Simulation summary

1. zinc blende carborundum: PET-OMat-S (machine-learned potential) transverse elastic wave velocity in the polycrystal 7.640 km s⁻¹, Θ$_{D}$ (elastic) 1143 K [experiment: Debye temperature = 1200 K (3C); SiC (phase not stated): transverse speed of sound = 7.27 km/s (approximate)]
2. bismuth monoselenide in P2$_{1}$/c: PBE+D3(BJ) transverse elastic wave velocity in the polycrystal 1.196 km s⁻¹, Θ$_{D}$ (elastic) 129.3 K
3. α-cristobalite SiO2 in P41212: PBE+D3(BJ) transverse elastic wave velocity in the polycrystal 3.996 km s⁻¹, Θ$_{D}$ (elastic) 548.8 K [experiment: Debye temperature = 475 K (α-cristobalite, calorimetric, low-temperature limit, approximate); SiO2 (P3121): transverse speed of sound = 4.09 km/s (295 K, Voigt-Reuss-Hill average of measured elastic constants)]
4. MgCdZn$_{2}$O$_{4}$ in C2, C2 ordered phase: MACE-MPA-0 (machine-learned potential) transverse elastic wave velocity in the polycrystal 2.342 km s⁻¹, Θ$_{D}$ (elastic) 326.1 K